Calculated properties

Formula, Space group, System, Functional, Average volume per atom [Å³ per atom], experiment
Sc3AlN4, Cmmm, -1.5% biaxial strain in the (001) plane, DFT-r2SCAN, 10.5, -
monoclinic Al2La2Se3Te, "Pm, No. 6", -, DFT-PBEsol, 24.7, -
cubic AlLu, "Pm-3m, No. 221", -0.8% uniaxial strain along [001], SevenNet-l3i5 (machine-learned potential), 21.8, -
monoclinic Ba2BiLaO6, "C2/m, No. 12", -1.5% uniaxial strain along [010], DFT-HSE06, 16.8, -
trigonal HNaPRb, "P3m1, No. 156", -, DFT (LDA), 22.5, -
tetragonal Cd4HgSeTe4, "I-4, No. 82", -1.2% uniaxial strain along [110], DFT-r2SCAN, 33.8, -
orthorhombic tripotassium orthovanadate, "Imm2, No. 44", -, HISS, 19.6, K3VO4 (I-42m): volume = 17.82 Å³/atom (diffraction)
orthorhombic Al2Ga3N3O3, "Pmm2, No. 25", -, r²SCAN+D3(BJ), 11.8, -